First-principles data

DFT (PBE) run on PdTe2 (palladium ditelluride) (No. 205), (001) slab, 13.5 Å film finished: computed bandgap = 0.0 eV; vs observed: bulk PdTe2 (C6, P-3m1): band gap 0 eV (a metal, no gap)
r2SCAN meta-GGA run on Ga1 In3 P4 (No. 215), neutral O interstitial, 32-atom cell finished: maximum host-atom displacement = 0.477 Å
DFT (PBEsol) run on Ag1 F4 Na3 (No. 221) finished: volume = 13 A^3/atom
DFT (PBEsol) run on W2C (Pbcn), (001) surface, 7.8 Å film finished: vacuum work function = 4.1 eV; vs observed: W2C (phase not stated): work function 3.8 eV
DFT-LDA run on PbO (lead monoxide) (No. 31), two-dimensional structure, 2 layers finished: E_vac − E_CBM = 3.0 eV
r2SCAN meta-GGA run on bcc elemental iron finished: electronic density of states near the Fermi level (within about 0.2 eV) = 0.685 states/eV per atom, mean Fermi speed = 4.538 10⁵ m/s, spin polarization near the Fermi level = -57.51 %, maximum local spin moment = 2.695 μB; vs observed: ordered moment 2.18 μB (for Fe, spin moment, 3d plus 4s, neutron diffraction)
DFT (PBEsol) run on As1 P1 (No. 160) finished: volume = 18 A^3/atom
PET-OMat-S (machine-learned potential) run on Cd1 Mg1 O2 (No. 123) finished: excess enthalpy over a mechanical mixture of Fm-3m MgO and Fm-3m CdO = 141.1 meV atom⁻¹
DFT (PBEsol) run on HfZr2TiO8 (Pm), N substituting for O (site 6 of 8), 1 in 16 finished: lattice parameter a = 6.340 Å, cell parameter along the b axis = 3.943 Å, c-axis length = 9.553 Å, doped-site bond distance d_avg, averaged over the 2 nearest neighbours = 2.031 Å, atomic volume change ΔΩ/Ω_0 = 0.816 %
MACE-MPA-0 (machine-learned potential) run on Al3 As1 Ga3 P5 (No. 1), Pb atom occupying an Al lattice site (next to 2 As and 2 P), 1 in 6 finished: substitution energy = 2.2 eV
DFT (PBE) run on alpha-MoO3 (Pnma), sheet, 2 layers finished: VBM depth below vacuum = 8.4 eV; vs observed: MoO3 (Pnma): ionisation energy 9.5 eV
HSE06@PBE run on δ-gallium(II) selenide (No. 186), two-dimensional structure, 3 layers finished: computed E_g^dir = 2.120 eV; vs observed: GaSe (P63mc): band gap 3.5 eV (film, 1 layer, 77 K, scanning tunnelling spectroscopy)
optB88-vdW run on beta-Si3N4 (P63/m), (0001) surface, 7.3 Å film (remark: doubtful: it includes the strain energy of another functional's geometry) finished: surface formation energy = 3.1 J/m^2; vs observed: Si3N4 (phase not stated): mean surface energy 1.8 J/m² (clean powder surface)
AM05 run on (100) Cu1 Si2 Zr1 surface (No. 129), 7.3 Å film finished: electronic density of states near the Fermi level (within about 0.2 eV) = 0.567 states/eV per atom
DFT (PBEsol) run on Cu1 Li1 S1 (No. 131) finished: electron effective mass m* = 0.10 m₀
WC run on Mg3 O5 Zn2 (No. 139), neutral Zn-on-Mg antisite defect (site 2 of 2), 50-atom cell finished: computed largest eigenvalue gap in the neighborhood of the Fermi level = 2.256 eV, computed E_LUMO − E_HOMO = 2.256 eV
DFT (PBEsol) run on NiSi (Pmmn), neutral C interstitial, 32-atom cell finished: maximum host-atom displacement = 0.563 Å
r2SCAN meta-GGA run on MAX-phase Ti2CGa finished: lattice parameter a = 3.071 Å, c-axis length = 13.36 Å; vs observed: a = 3.07, c = 13.52 Å (MAX phase)
PET-OMat-S (machine-learned potential) run on α-quartz SiO2 (P3121), neutral O vacancy, 27-atom cell, Si-rich finished: E_form = 1.1 eV
DFT (PBEsol) run on TiO (titanium(II) oxide) (No. 194), Pb atom occupying a Ti lattice site, 1 in 18 finished: electronic density of states near the Fermi level (within about 0.4 eV) = 0.462 states/eV per atom
DFT (PBEsol) run on Al1 In1 O3 (No. 155), Mo atom occupying an In lattice site, 1 in 8 finished: lattice parameter a = 5.183 Å, c-axis length = 13.57 Å, doped-site bond distance d_avg, averaged over the 6 nearest neighbours = 2.118 Å, atomic volume change ΔΩ/Ω_0 = -0.632 %
HSE06@PBE run on (11-20) wurtzite boron nitride surface, 8.9 Å film finished: computed E_g^dir = 5.774 eV; vs observed: BN (hexagonal (h-BN), P63/mmc): smallest direct gap 6.45 eV (film, doped, 300 K, photocurrent excitation spectroscopy)
AM05 run on Ge15 P1 (No. 42), middle pair (remark: doubtful: it includes the strain energy of another functional's geometry) finished: binding energy E_b of the defect pair (negative for attraction) = -0.028 eV
r2SCAN meta-GGA run on As1 Nb2 P3 Ta2 (No. 8), Mo atom occupying a Ta lattice site (site 2 of 4), 12.5% Mo finished: electronic density of states near the Fermi level (within about 0.4 eV) = 0.219 states/eV per atom